When a two-dimensional (2D) nanosheet of Sb₂Te₅ (C2/m) (3-layer-thick film) is calculated with LDA, the ionization energy is 5.17 eV.
When the Zr_S⁰ defect in S₂Zr₅ (P1̄) (supercell size: 28 atoms, chemical potential limit: S-rich) is calculated with r²SCAN, the formation energy is 7.24 eV.
We ran HSE on PbYb(110) (P4/mmm) (slab thickness = 10.0 Å) (remark: doubtful: it includes the strain energy of another functional's geometry) and found that its surface energy is 0.51 J/m2.
We ran HSE06+SOC on Rb4MnBr6 (R-3c) and found that its calculated widest gap near the Fermi level is 4.445 eV, its calculated gap between filled and empty levels is 4.445 eV, its largest spin moment on one atom is 4.577 μB and its largest orbital moment on one atom, in size is 0.004 μB.
We ran HSE on FrRb₂TaTe₄(100) (I4̄2m) (slab thickness = 8.7 Å) and found that its calculated band gap is 2.11 eV.
We ran HSE on a sheet of As2Te3 and found that its ionization energy is 5.07 eV.
When the Bi_Y defect in yttrium tetraboride (YB₄) (P4/mbm) (1 out of 8) is calculated with GGA-PBEsol (remark: doubtful: the result may have an error that comes from the set-up or the analysis), the mean distance from the doped site to its 18 nearest neighbours is 2.920 Å.
We ran r²SCAN on Pt substituting for Ni in ScNiSn (F-43m) (1 in 8) and found that its density of states within about 0.4 eV of the Fermi level is 0.852 states/eV per atom.
We ran PET-MAD-S 1.6 (machine-learned potential) on the Va_B⁰ defect (site 1 of 2) in Al₃As₅B₂ (R3m) (70-atom supercell, referenced to the pure elements) (remark: doubtful: the cells may differ in a second way, such as a distortion that only some of them made, so their differences needn't come from the stated change) and found that its formation energy is 1.51 eV.
When Mg₆S₅Se(010) (C2/m) (slab thickness = 16.6 Å) is calculated with HSE, the mean distance to the nearest neighbour is 2.527 Å, the distance between the film's outermost nuclei is 14.96 Å and the shortest distance between two atoms is 2.445 Å.
When VSi2 (P6222) is measured, the volume is 12.82 Å³/atom (diffraction). When C40 vanadium disilicide (P6₂22) is calculated with r²SCAN+D3(BJ), the volume is 12.3 Å³/atom.
We ran PET-OMat-S (machine-learned potential) on a neutral Ti interstitial in Ti4CuSi4 (C2/m) (27-atom cell, from the pure elements) and found that its formation energy is 2.87 eV.
We ran r²SCAN on the Va_Te⁰ defect (site 3 of 3) in La₂SbTe₃ (P4/nmm) (24-atom supercell, referenced to the pure elements) (remark: doubtful) and found that its formation energy is 3.18 eV.
We ran r²SCAN on SSeTlY(112̄0) (P6₃mc) (slab thickness = 8.0 Å) and found that its ionization energy is 4.79 eV.
When GaGeLaPd₂ (P4/nmm) is calculated with rev-vdW-DF2 (remark: doubtful: it includes the strain energy of another functional's geometry), the formation energy is -0.84 eV/atom.
We ran r²SCAN on InOSc(101̄1) (R3̄m) (slab thickness = 5.9 Å) and found that its surface energy is 0.79 J/m2.